crystal  symmetry  case  method  remark  result  measured
Sr2In2AlPb  P3m1  -  DFT-LDA  -  density of states within about 0.2 eV of the Fermi level 0.460 states/eV per atom  -
MoTaW2  P2/m  +2.25% (001) biaxial strain  rSCAN  -  density of states within about 0.2 eV of the Fermi level 0.387 states/eV per atom; mean Fermi velocity 7.443 10⁵ m/s  -
NiPSe3  C2/m  at 4.5 GPa  DFT-LDA  -  density of states within about 0.2 eV of the Fermi level 0.682 states/eV per atom  -
alpha-nickel monosulfide  -  input structure in space group P63/mmc  r2SCAN meta-GGA  -  density of states within about 0.2 eV of the Fermi level 0.640 states/eV per atom; mean Fermi velocity 3.402 10⁵ m/s; energy relative to the P-3m1 structure 0.00 meV/atom  -
In3GaS4  Cmmm  -  r2SCAN meta-GGA  -  density of states within about 0.2 eV of the Fermi level 0.303 states/eV per atom  -
Ag3Cu3Sn2  Pm  +2% [001] uniaxial strain  r2SCAN meta-GGA  -  density of states within about 0.2 eV of the Fermi level 0.247 states/eV per atom; energy relative to the unstrained cell 0.763 meV/atom; uniaxial stress, positive in tension 0.840 GPa  -
ZrNb2PdSi4  Pm  -  MS2  -  density of states within about 0.2 eV of the Fermi level 0.416 states/eV per atom  -
CoOPtSe  R3m  +2.25% [1-100] uniaxial strain  PW91  doubtful  density of states within about 0.2 eV of the Fermi level 0.491 states/eV per atom  -
MoTa2W2  I4mm  ε_biax = +3% in the (001) plane, all other strains zero  BLYP  doubtful: the differences between the cells may be largely numerical noise or rounding  density of states within about 0.2 eV of the Fermi level 0.571 states/eV per atom  -
umangite (Cu3Se2)  -  +2.25% (001) biaxial strain  DFT (PBEsol)  -  density of states within about 0.2 eV of the Fermi level 0.831 states/eV per atom; energy relative to the unstrained cell 3.750 meV/atom; mean in-plane stress, positive in tension 1.681 GPa  -
SRO  I4/mcm  -  rev-vdW-DF2  -  density of states within about 0.2 eV of the Fermi level 0.513 states/eV per atom; spin polarisation near the Fermi level -25.40 %; largest spin moment on one atom 1.227 μB  SrRuO3 (Pnma): ordered moment 1.4 μB (for Ru, at a low temperature, by neutron diffraction, on a powder)
Ge2SbV  R3m  -  DFT (PBEsol)  -  density of states within about 0.2 eV of the Fermi level 0.748 states/eV per atom; mean Fermi velocity 2.485 10⁵ m/s  -
GeMo3NbSi3  Pm  -  DFT (PBEsol)  -  density of states within about 0.2 eV of the Fermi level 0.476 states/eV per atom  -
delta-tungsten mononitride  P-6m2  -  PBE+SOC  -  density of states within about 0.2 eV of the Fermi level 0.541 states/eV per atom; mean Fermi velocity 6.479 10⁵ m/s  -
Al3Rh  Pm-3m  +2% [111] uniaxial strain  rev-vdW-DF2  -  density of states within about 0.2 eV of the Fermi level 0.315 states/eV per atom; mean Fermi velocity 6.369 10⁵ m/s; energy relative to the unstrained cell 1.827 meV/atom; uniaxial stress, positive in tension 1.905 GPa  -
GaGe2InTe5  P3m1  -  rev-vdW-DF2  -  density of states within about 0.2 eV of the Fermi level 0.340 states/eV per atom  -
Al2AuBi2  C2/c  +0.5% [001] uniaxial strain  DFT (PBEsol)  -  density of states within about 0.2 eV of the Fermi level 0.361 states/eV per atom; energy relative to the unstrained cell 0.249 meV/atom; uniaxial stress, positive in tension 0.400 GPa  -
Co3FeMnNi3  P-4m2  -  DFT-LDA  -  density of states within about 0.2 eV of the Fermi level 1.253 states/eV per atom; spin polarisation near the Fermi level 10.06 %; largest spin moment on one atom 2.447 μB  -
TaNbCN  Cm  +2.4% uniaxial strain along [100], other dimensions held  DFT (PBE)  -  density of states within about 0.2 eV of the Fermi level 0.548 states/eV per atom; mean Fermi velocity 3.228 10⁵ m/s; energy relative to the unstrained cell 10.55 meV/atom; uniaxial stress, positive in tension 12.36 GPa  -
GePd4Si3  Pm  -2% (010) biaxial strain  RPBE  -  density of states within about 0.2 eV of the Fermi level 0.232 states/eV per atom  -
Mg2PdZn  P4/mmm  -0.5% [001] uniaxial strain  DFT (PBEsol)  -  density of states within about 0.2 eV of the Fermi level 0.295 states/eV per atom  -
CSiTi2  R-3m  +1.5% (10-10) biaxial strain  DFT (PBEsol)  -  density of states within about 0.2 eV of the Fermi level 0.501 states/eV per atom; mean Fermi velocity 3.848 10⁵ m/s; energy relative to the unstrained cell 6.133 meV/atom; mean in-plane stress, positive in tension 4.899 GPa  -
La2RuAlO6  I4/m  -0.5% biaxial strain in the (001) plane  DFT (PBEsol)  -  density of states within about 0.2 eV of the Fermi level 0.432 states/eV per atom; spin polarisation near the Fermi level -84.56 %; largest spin moment on one atom 0.541 μB; energy relative to the unstrained cell 0.613 meV/atom; mean in-plane stress, positive in tension -1.732 GPa  -
NiPdSi4Ti2  Pm  +3.6% [001] uniaxial strain  DFT (PBE)  -  density of states within about 0.2 eV of the Fermi level 0.511 states/eV per atom  -